Simulation summary

trigonal In$_{3}$Sc$_{9}$O$_{2}$ [P$\bar{3}$m1] was studied in DFT-r2SCAN, where its elongation of the Wulff polyhedron equals 1, its equilibrium crystal shape (ECS) flatness equals 1, its Wulff area fraction of the main facet family equals 42 %, its mean specific surface energy of the Wulff polyhedron equals 1.23 J/m², its formation energy of a 5-nanometer particle equals -1.063 eV atom⁻¹ and its Wulff shape sphericity Ψ equals 0.93.
Within r2SCAN+rVV10, orthorhombic Hg$_{3}$Te$_{2}$Se [Imm2] is found to have an elongation of the Wulff polyhedron of 1.21, an equilibrium crystal shape (ECS) flatness of 1.04, a Wulff area fraction of the main facet family of 52 %, a mean specific surface energy of the Wulff polyhedron of 0.257 J/m², a formation energy of a 5-nanometer particle of -0.110 eV atom⁻¹ and a Wulff shape sphericity Ψ of 0.92.
orthorhombic Sn$_{7}$Ag$_{24}$Pt [Imm2] was studied in DFT-r2SCAN, where its shear modulus G equals 27 GPa and its Young modulus equals 74 GPa.
A (001) slab of orthorhombic SnNiMg$_{4}$ [Immm] (no spin) was studied in DFT-r2SCAN, where its work function equals 4.09 eV.
Ge at the S position (GeS) in monoclinic SnCdAg$_{2}$Se$_{2}$S$_{2}$ [C2] was studied in r2SCAN+rVV10, against HSE06's band edges, where its donor depth below E$_{c}$ equals 0.80 eV, its depth of the deepest CTL from the closest band edge equals 0.22 eV, its defect emission peak energy equals 0.63 eV and its classical barrier for nonradiative carrier capture equals 0.61 eV.
A dilute Ta solute in V2C [Pbcn] was studied in DFT-r2SCAN, where its dilute heat of solution of Ta equals -0.04 eV, its Ta dissolution enthalpy under solute-saturated conditions equals 0.46 eV and its relaxation volume of the Ta solute equals 4.9 Å³.
Within derived from HSE06, and from the study of doping limits (r2SCAN+rVV10, against HSE06's band edges), rhombohedral MgCu$_{2}$P$_{2}$S$_{6}$ [R3] is found to have an energy difference between the n-type and p-type doping limits of 1.34 eV.
rhombohedral TlCsO$_{2}$ [R$\bar{3}$m] was studied in DFT-r2SCAN, where its electron density-of-states effective mass equals 0.34 m0, its hole density-of-states effective mass equals 14.05 m0, its ⟨m$_{h}$*⟩ (r²SCAN) equals 1.87 m0, its smallest vertical gap to the next band up among states near the conduction band edge equals 3.55 eV, its lightest principal electron mass equals 0.34 m0 and its electron effective mass in the heaviest direction equals 0.36 m0.
Within DFT-r2SCAN, a (10$\bar{1}$0) slab of trigonal SrGe$_{4}$O$_{9}$ [P321] is found to have a surface energy of 1.15 J/m².
Within DFT-r2SCAN, orthorhombic RuRhO$_{4}$ [Cmmm] is found to have a calculated energy band gap of 0.00 eV.
A (010) slab of orthorhombic Hf$_{2}$ScSb [Cmcm] (slab: large) was studied in DFT-r2SCAN, where its DFT-r2SCAN adsorption energy of atomic hydrogen equals -0.11 eV.
Within r2SCAN+U, kosmochlor (CrNaSi$_{2}$O$_{6}$) is found to have a shear modulus G of 80 GPa and a Young modulus of 200 GPa.
Within r2SCAN+rVV10, delafossite CuLaO$_{2}$ [R$\bar{3}$m] is found to have a compression modulus of 111 GPa. In the lab, CuLaO2 (R-3m) shows a bulk modulus of 154 GPa (delafossite, powder, 298 K, 3rd-order Birch-Murnaghan fit, high-pressure XRD).
A (102) slab of tetragonal InMg$_{2}$AgTe$_{4}$ [I$\bar{4}$2m] was studied in DFT-r2SCAN (remark: on (102), nearest to In and Te), where its r2SCAN H$_{2}$* dissociation barrier equals 1.34 eV, its r2SCAN activation energy for H$_{2}$ dissociation from the gas phase equals 1.248 eV, its r²SCAN co-adsorption energy of adjacent H$_{2}$ fragments equals 0.52 eV and its r2SCAN transition-state energy for H$_{2}$ dissociation equals 1.25 eV.
InGaO2 [Ima2] was studied in DFT-r2SCAN, where its volume equals 14.7 Å³ per atom.
The (01-12) surface of CrF3 [R-3c] was studied in r2SCAN+rVV10 (remark: about 0.9 eV more on a face of like energy), where its electron affinity at the semilocal level equals 5.76 eV and its semilocal ionization energy equals 8.81 eV.
Y3Zr2N4 [P-3m1] was studied in DFT-r2SCAN, where its net spin moment equals 0.00 μB per atom.
Within DFT-r2SCAN, orthorhombic Al$_{3}$Y$_{2}$ [Immm] is found to have a max. atomic moment of 0.17 Bohr magnetons, a net magnetization of 0.10 T, a spin polarization ratio at the Fermi energy (absolute value) of 1 % and an energy change from FM to the most stable non-FM ordering of 17 meV per magnetic atom.
Within DFT-r2SCAN, Ca16OsSi7O32 [Cm] is found to have a max. atomic moment of 1.37 Bohr magnetons and a net magnetization of 0.06 T.
Within r2SCAN with independent particles and HSE06's gap, at long wavelengths, monoclinic AlYSe$_{3}$ [P2$_{1}$/c] (gap: HSE06, wavelength: 589, thickness: 500) is found to have a static refractive index in the independent-particle approximation of 2.39 and an IPA birefringence Δn(0) in the static limit of 0.010.
β-TaON [P21/c] (start: HSE06) was studied in GW (G0W0 from HSE06), where its calculated energy band gap equals 3.35 eV. Experimentally, it has a band gap of 2.4 eV (powder, diffuse reflectance).
Within DFT-r2SCAN, a (112) slab of tetragonal ordered ZnSe$_{0.5}$S$_{0.5}$ [P$\bar{4}$m2] (remark: on (112), nearest to S and Zn) is found to have a r2SCAN H$_{2}$* dissociation barrier of 1.24 eV, a r2SCAN activation energy for H$_{2}$ dissociation from the gas phase of 1.174 eV, a r²SCAN co-adsorption energy of adjacent H$_{2}$ fragments of 0.78 eV and a r2SCAN transition-state energy for H$_{2}$ dissociation of 1.17 eV.
triclinic MoVCrO$_{7}$ [P$\bar{1}$] was studied in r2SCAN+U (on a learned potential's structures, which DFT didn't relax again where its forces were small, with any size correction from that potential's own relaxations), where its E$_{m}$ (Cu_i, lowest-barrier path) equals 1.358 eV.
A (10$\bar{1}$2) slab of hexagonal TaN [P6$_{3}$/mmc] was studied in DFT-r2SCAN, where its work function equals 3.96 eV. Measurements on TaN (phase not stated) find a work function of 4.3 eV (film, approximate, gate metal).
A (02$\bar{3}$) slab of triclinic Al$_{7}$Gd$_{8}$SiO$_{24}$ [P$\bar{1}$] was studied in DFT-r2SCAN, where its surface energy equals 1.45 J/m².
Within DFT-r2SCAN, Hf8N5 [P-4m2] is found to have a volume of 14.2 Å³ per atom.
triclinic VTa$_{8}$Tm$_{7}$C$_{16}$ [P$\bar{1}$] was studied in DFT-r2SCAN, where its compression modulus equals 230 GPa.
Within DFT-r2SCAN, ilmenite-type MgGeO3 [R-3] is found to have an ε$_{∞}$ (r2SCAN) of 3.43.
Si at the S position (SiS) in rhombohedral ordered Cd$_{0.8}$Zn$_{0.2}$S [R3m] was studied in r2SCAN, against HSE06's band edges, where its donor depth below E$_{c}$ equals 1.05 eV, its acceptor level above the VBM equals 1.53 eV, its depth of the deepest CTL from the closest band edge equals 1.05 eV, its defect emission peak energy equals 0.51 eV and its classical barrier for nonradiative carrier capture equals 0.10 eV.
tetragonal Ta$_{5}$Ba$_{3}$O$_{15}$ [P4/mbm] was studied in DFT-HSE06, where its calculated energy band gap equals 0.00 eV.
Within r2SCAN+U, rhombohedral MoY$_{3}$O$_{6}$ [R$\bar{3}$] is found to have a max. atomic moment of 1.82 Bohr magnetons, a net magnetization of 0.00 T and an energy change from FM to the most stable non-FM ordering of -1 meV per magnetic atom.
orthorhombic V$_{3}$KO$_{7}$ [Pmmn] was studied in r2SCAN+U, where its net spin moment equals 0.00 μB per atom.